When TaAg3 (Pm-3m) is calculated with LAK, the density of states within about 0.2 eV of the Fermi level is 1.638 states/eV per atom.
We ran PET-OMAD-S (machine-learned potential) on WZ InAs and found that its volume is 28.3 Å³/atom. In experiments on InAs (F-43m), the volume is 27.79 Å³/atom (diffraction).
We ran r2SCAN meta-GGA on La2PtAuAl6 (Cm) (P = 4 GPa) (remark: doubtful) and found that its density of states within about 0.2 eV of the Fermi level is 0.339 states/eV per atom.
We ran MACE-MPA-0 (machine-learned potential) on MgHg5S3Se3 (Pm) and found that its lowest optical phonon at the zone centre (negative if imaginary) is 18.51 cm⁻¹.
When SnSiO4 (P2_1) (+2% equibiaxial strain in (001)) is calculated with DFT (PBEsol), the mean electron mass is 0.60 m_e.
When InBN2 (P-6m2) is calculated with r²SCAN+rVV10, the density is 4.246 g/cm³, the mean distance to the nearest neighbour is 1.864 Å, the lattice constant a is 3.229 Å and the mean distance from the In site to its 3 nearest neighbours is 1.864 Å.
We ran DFT (PBEsol) on half-Heusler TiNiSi (-0.8% uniaxial deformation along [111]) and found that its volume is 14.0 Å³/atom. In the lab, unstrained TiNiSi (Pnma) shows a volume of 13.19 Å³/atom (diffraction).
We ran PBE+rVV10L on TlSrHg2 (Fm-3m) (at the lattice parameters of NaSrHg2) and found that its calculated band gap is 0.00 eV.
We ran PBE+D3(BJ) on Mo2O3S3 (Cmm2) and found that its energy of formation is -0.99 eV/atom.
When Si2GeO6 (C222) (P = 5 GPa) is calculated with DFT (PBEsol), the calculated band gap is 4.78 eV.
When Al2NbSbO8 (Cm) is calculated with optB88-vdW (remark: doubtful: it includes the strain energy of another functional's geometry), the energy of formation is -2.64 eV/atom.
We ran PET-OMAD-S (machine-learned potential) on gamma-CuI (F-43m) (-0.75% biaxial strain in the (111) plane) and found that its volume is 26.2 Å³/atom. In experiments on unstrained CuI (F-43m), the volume is 27.74 Å³/atom (diffraction).
When Na2Hf3Cl8 (R-3m) is calculated with SevenNet-0 (machine-learned potential), the elastic constant C44 is 11.58 GPa, the Poisson's ratio (Hill average) is 0.319, the longitudinal speed of sound in a polycrystal is 3.591 km/s, the transverse speed of sound in a polycrystal is 1.854 km/s and the elastic Debye temperature is 216.6 K.
When cubic perovskite CsPbF3 is calculated with PET-OMat-S (machine-learned potential), the volume is 23.5 Å³/atom. Experiment gives CsPbF3 (Pm-3m) a volume of 22.12 Å³/atom (diffraction).
When In4AsN3 (P-43m) (+2.25% uniaxial deformation along [111]) is calculated with DFT-LDA, the volume is 18.2 Å³/atom.
When PtCdIn8 (C222) is calculated with SevenNet-l3i5 (machine-learned potential) (remark: without LO-TO splitting), the top optical phonon is 128 cm-1.
We ran rigid-ion Morse (force field) on MgZnO2 (P-4m2) (strained +5.4% in shear between [100] and [001]) and found that its energy relative to the unstrained cell is 6.789 meV/atom and its shear stress is 3.398 GPa.
We ran GW (G₀W₀@PBE) on YScSi2O7 (C2) (+3.6% shear strain between [010] and [100]) and found that its calculated band gap is 7.60 eV.
We ran DFT (PBEsol) on SiC (P-6m2) and found that its calculated smallest direct gap is 1.827 eV. Experiment gives SiC (cubic, F-43m) a smallest direct gap of 6.0 eV (300 K).
When AlCu (P4/mmm) (+1.5% equibiaxial strain in (001)) is calculated with MACE-MPA-0 (machine-learned potential), the energy relative to the unstrained cell is 0.841 meV/atom and the mean in-plane stress, positive in tension is 0.684 GPa.
When a two-dimensional (2D) nanosheet of GeSe (strained +1% along both in-plane axes) is calculated with DFT-LDA, the electron affinity is 3.61 eV.
We ran PBEsol+SOC on a two-dimensional (2D) nanosheet of YCl and found that its density of states within about 0.2 eV of the Fermi level is 1.568 states/eV per atom.
When TaNbWC3 (P3m1) (-0.75% uniaxial deformation along [0001]) is calculated with DFT (PBEsol), the calculated band gap is 0.00 eV.
When w-BN (P63mc) (+2.4% biaxial strain in the (0001) plane) is calculated with PET-OMAD-S (machine-learned potential), the lowest optical phonon at the zone centre (negative if imaginary) is 428.8 cm⁻¹.